{"compound": "MgCd3O4", "space_group": "P-43m", "system": "+0.75% uniaxial strain along [110]", "method": "HSE06", "minimum optical phonon frequency ω_min at the Γ point (imaginary modes negative) [cm^-1]": 86.12}
{"compound": "MgCd2Se3", "space_group": "Cmc21", "method": "HSE06", "minimum optical phonon frequency ω_min at the Γ point (imaginary modes negative) [cm^-1]": 40.59}
{"compound": "TaPt2Ag", "space_group": "I4/mmm", "method": "r2SCAN", "minimum optical phonon frequency ω_min at the Γ point (imaginary modes negative) [cm^-1]": 114.3, "300 K lattice-scattering resistivity in the basal plane [μΩ·cm]": 35.32, "c-axis electron-phonon resistivity at 300 K [μΩ·cm]": 33.66, "electron-phonon coupling parameter": 0.211, "mean free path l_e of conduction electrons at 300 K [nm]": 11.93}
{"compound": "Rb2InBiI6", "space_group": "R-3", "method": "PBEsol", "minimum optical phonon frequency ω_min at the Γ point (imaginary modes negative) [cm^-1]": 22.66}
{"compound": "NbNiCuIn", "space_group": "F-43m", "method": "BLYP", "minimum optical phonon frequency ω_min at the Γ point (imaginary modes negative) [cm^-1]": 124.2}
{"compound": "stannite-type copper zinc germanium selenide", "system": "+5.4% shear strain between [001] and [100]", "method": "PBEsol", "minimum optical phonon frequency ω_min at the Γ point (imaginary modes negative) [cm^-1]": 57.82}
{"compound": "Ni6In5Sn", "space_group": "R32", "system": "+0.75% shear strain between [0001] and [1-100]", "method": "PBEsol", "minimum optical phonon frequency ω_min at the Γ point (imaginary modes negative) [cm^-1]": 65.22}
{"compound": "Mo2S2SeTe", "space_group": "Cm", "system": "+1% biaxial strain in the (100) plane", "method": "HSE06+D3(BJ)", "minimum optical phonon frequency ω_min at the Γ point (imaginary modes negative) [cm^-1]": 113.3}
{"compound": "In2Al3P5", "space_group": "I-4m2", "system": "at 1 GPa", "method": "GFN1-xTB (tight binding)", "minimum optical phonon frequency ω_min at the Γ point (imaginary modes negative) [cm^-1]": 49.03}
{"compound": "NiCu4", "space_group": "I4/m", "system": "on the lattice of PdCu4", "method": "r2SCAN", "minimum optical phonon frequency ω_min at the Γ point (imaginary modes negative) [cm^-1]": 138.4}
{"compound": "Mg7S3Te4", "space_group": "Imm2", "method": "PBEsol", "minimum optical phonon frequency ω_min at the Γ point (imaginary modes negative) [cm^-1]": 31.38}
{"compound": "TaNbV2O10", "space_group": "Amm2", "method": "PET-OMat-S (machine-learned potential)", "minimum optical phonon frequency ω_min at the Γ point (imaginary modes negative) [cm^-1]": 24.46}
{"compound": "Li2GaScO4", "space_group": "I-4", "method": "r2SCAN", "minimum optical phonon frequency ω_min at the Γ point (imaginary modes negative) [cm^-1]": 210.2}
{"compound": "cubic boron nitride", "system": "+2% uniaxial strain along [001], other dimensions held", "method": "r2SCAN", "minimum optical phonon frequency ω_min at the Γ point (imaginary modes negative) [cm^-1]": 1008, "mean clamped-ion dielectric constant": 4.477, "static refractive index n(0) averaged over directions": 2.116, "birefringence (n_e − n_o)": 0.021, "expt.": "unstrained BN (hexagonal layered (hBN), P63/mmc): size of the birefringence 0.9 (single crystal, at 250 nm, optically negative, imaging spectroscopic ellipsometry); unstrained BN (zincblende, F-43m): electronic permittivity 4.5, refractive index 2.117 (nominally at 540-590 nm)"}
{"compound": "TeSe2", "space_group": "C2", "system": "+1.6% uniaxial strain along [010], other dimensions held", "method": "optB86b-vdW", "remark": "doubtful: it relaxed to a cell whose proportions differ from the given one's by over 8%", "minimum optical phonon frequency ω_min at the Γ point (imaginary modes negative) [cm^-1]": 99.03}
{"compound": "BaNiO3", "space_group": "P63mc", "system": "+1.5% uniaxial strain along [11-20]", "method": "r2SCAN", "remark": "doubtful", "minimum optical phonon frequency ω_min at the Γ point (imaginary modes negative) [cm^-1]": 29.70, "mean clamped-ion dielectric constant": 5.522, "static refractive index n(0) averaged over directions": 2.350}